We ran HSEsol on the (11-20) surface of hexagonal TiIrGe (space group P-6m2, #187) (10.6 Å slab) and found that its calculated energy gap is 0.00 eV. Measurements on bulk TiIrGe (Pnma) find a band gap of 0 eV (a metal, no gap).

When cubic Nb (space group Im-3m, #229) is calculated with PBEsol+DMFT, the calculated energy gap is 0.00 eV. Measurements on it find a band gap of 0 eV (a metal, no gap).

We ran r2SCAN meta-GGA on the (110) surface of orthorhombic PtAuAg2 (space group Pmm2, #25) (9.2 Å slab) and found that its calculated energy gap is 0.00 eV.

When tetragonal InBi (space group P42/mnm, #136) is calculated with r2SCAN meta-GGA, the calculated energy gap is 0.00 eV.